First-principles data

NbMnRuSi (space group F-43m, no. 216) was studied in r²SCAN, where its shear modulus μ equals 125 GPa, its Young's modulus of elasticity equals 323 GPa, its Poisson's ratio (μ) equals 0.30, its theoretical density equals 8.65 g/cm^3, its hydrostatic bulk modulus equals 263 GPa and its Ranganathan–Ostoja-Starzewski anisotropy index equals 0.06.
Within r²SCAN, YTi2CoIr (space group I4mm) is found to have a mean atomic volume of 18 A^3/atom.
In the lab, LiHgPO4 (P-421m) shows a volume of 12.14 Å³/atom (293 K, diffraction). LiHgPO4 (space group I-4, no. 82) was studied in r²SCAN, where its mean atomic volume equals 14 A^3/atom.
Ti3MoMn4 (space group P4/mmm, no. 123) was studied in r²SCAN, where its average QTAIM charge of Ti equals 1.16 e, its average QTAIM charge of Mo equals 0.08 e and its average QTAIM charge of Mn equals -0.89 e.
Within r²SCAN, Rh3CuGa2 (space group P-3m1, no. 164) is found to have an elastic constant C11 of 347 GPa, an elastic constant C12 of 163 GPa, an elastic constant C13 of 137 GPa, an elastic constant C33 of 356 GPa, an elastic constant C44 of 80.4 GPa and an elastic constant C14 of 26.7 GPa.
Within r²SCAN, Ca3Ni4Cu2 (space group C2/m) is found to have a ρλ figure of merit along the worst transport axis of 26.1 ×10⁻¹⁶ Ω m².
Pt7ZnGe2 (space group I4/mmm, no. 139) was studied in r²SCAN, where its interband contribution to ε2 at 0.5 eV equals 112, its interband contribution to ε2 at 0.75 eV equals 56, its interband contribution to ε2 at 1 eV equals 37, its interband contribution to ε2 at 1.25 eV equals 57, its interband contribution to ε2 at 1.5 eV equals 32 and its interband contribution to ε2 at 2 eV equals 25.
Co5O8 (space group C2, no. 5) was studied in r2SCAN+U, where its bulk modulus B equals 168 GPa.
Within r²SCAN, Ta3Co (space group Pm-3n) is found to have a CIE L* of 86, a CIELAB a* of 0.00, a b* coordinate in CIELAB colour space of -1 and a C* (CIELAB color) of 1.
Within r²SCAN, Pd8GeP2 (space group C2/m, no. 12) is found to have a 4d-projected electron count per Pd site in the occupied bands of 9.2, a palladium 4d band centre (filled states only, Fermi level at zero) of -3.27 eV, a 4s-projected electron count per Ge site in the occupied bands of 1.4, a germanium 4s band centre (filled states only, Fermi level at zero) of -9.58 eV, a 4p-projected electron count per Ge site in the occupied bands of 2.8 and a germanium 4p band centre (filled states only, Fermi level at zero) of -4.13 eV.
Within r2SCAN+rVV10, KPI4 (space group C2, no. 5) is found to have a hole DOS mass mdh of 5.0 m_e, an effective density of states in the valence band at 300 K of 2.8e+20 per cm³ and a splitting of the top two valence bands of 0.24 eV.
Within r²SCAN, Fe2CoSi (space group Immm, no. 71) is found to have an average Bader volume of Fe of 10.5 Å3, an average Bader volume of Co of 11.3 Å3 and an average Bader volume of Si of 12.2 Å3.
Sc4PdPt2 (space group R-3m) was studied in r²SCAN, where its ε′(633 nm) equals -3.2 and its imaginary permittivity ε″ at 633 nm equals 10.
Y4Sb2Te (space group I-42d, no. 122) was studied in r2SCAN+rVV10, where its net magnetic moment μ equals 0.2 Bohr magnetons per atom.
YbAl2 (space group Fd-3m, no. 227) was studied in r²SCAN, where its interband contribution to ε2 at 3 eV equals 14 and its interband contribution to ε2 at 5 eV equals 5.9.
Within r2SCAN+rVV10, C12H8MnN2O4 (space group C2/c, no. 15) is found to have a formation energy per atom of -0.4 eV per atom.
Within r2SCAN shifted to the HSE06 gap, NaCoZrSe3 (space group P21/m) is found to have a real part of the refractive index at 589 nm with the electric field 28° off the a axis of 2.88, a RI at 589 nm (along b) of 3.30 and a refractive index at 589 nm at 46° to the c axis of 3.56.
Within r²SCAN, NiPd6In5 (space group Immm, no. 71) is found to have a Ni 3d contribution to N(EF) in states per eV per Ni atom of 1.19, a Pd 4d contribution to N(EF) in states per eV per Pd atom of 0.21, an In 5s contribution to N(EF) in states per eV per In atom of 0.078 and an In 5p contribution to N(EF) in states per eV per In atom of 0.29.
Within r2SCAN+rVV10, BaLaTe4 (space group C2/m) is found to have a principal EFG component Vzz at the Ba site of -4.46 ×10²¹ V/m², a barium electric field gradient (EFG) asymmetry parameter of 0.52, an absolute value of eQV_zz/h at the barium nucleus of 25.5 MHz, a position of the highest-frequency peak in the barium NQR spectrum of 13.3 MHz, a principal EFG component Vzz at the La site of -0.96 ×10²¹ V/m² and a lanthanum electric field gradient (EFG) asymmetry parameter of 0.52.
Within r2SCAN+rVV10, TlHgIF2 (space group P21/m) is found to have an in-plane electron effective mass of 0.63 m_e, an electron effective mass for density of states calculations of 0.62 m_e, a 300 K effective density of conduction-band states NC of 1.2e+19 per cm³, an energy offset of the second conduction band from the first of 1.03 eV, an effective hole mass of 0.98 m_e and an intralayer hole effective mass of 0.88 m_e.
Mn(HSO4)2·H2O (space group P21/c, no. 14) was studied in r2SCAN+U+rVV10, where its average QTAIM charge of Mn equals 1.66 e, its average QTAIM charge of H equals 0.65 e, its average QTAIM charge of S equals 4.07 e and its average QTAIM charge of O equals -1.38 e.
TlSe-type KInS2 was studied in r²SCAN, where its effective mass of electrons in the (001) plane equals 0.42 m_e and its electron effective mass me* along the c direction equals 0.23 m_e.
Within r²SCAN, Sr2CuZn6Al (space group R-3m, no. 166) is found to have a formation energy per atom of -0.2 eV per atom.
Within r²SCAN, CaMn3Ge2 (space group P63/mmc, no. 194) is found to have a ρλ figure of merit along the worst transport axis of 22.1 ×10⁻¹⁶ Ω m² and a spin polarization of the current of 42 %.